Computed values

MnSe2O5 [Pbcn] by r²SCAN+U -> V/N 14.4 Å^3/atom [lab value: volume = 14.21 Å³/atom (diffraction)]
tetragonal CsRhIrSb2 [I-4m2] by r²SCAN+rVV10 -> V/N 27.3 Å^3/atom
orthorhombic La5RhSi2 [Pnma] by r2SCAN -> V/N 28.9 Å^3/atom
CH6MnN10 [P21/c] by r²SCAN+rVV10 -> V/N 10.4 Å^3/atom [lab value: volume = 11.40 Å³/atom (320 K, diffraction)]
tetragonal HoAgTe2 [P-421m] by r²SCAN+rVV10 -> V/N 28.8 Å^3/atom
MnAuI6 [C2/m] by r²SCAN+U+rVV10 -> V/N 38.0 Å^3/atom
triclinic La5In3S [P-1] by r2SCAN -> V/N 31.2 Å^3/atom
Mg2ZnSb2 [Ibam] by r2SCAN -> V/N 23.9 Å^3/atom
La3YIn4 [P4/mmm] by r2SCAN -> V/N 29.8 Å^3/atom
CaLa3Pt8 [R3m] by r2SCAN -> V/N 19.6 Å^3/atom
rhombohedral SrBi2HfO6 [R3] by r2SCAN -> V/N 15.7 Å^3/atom
hexagonal Tm5Ir3 [P63/mcm] by r2SCAN -> V/N 22.0 Å^3/atom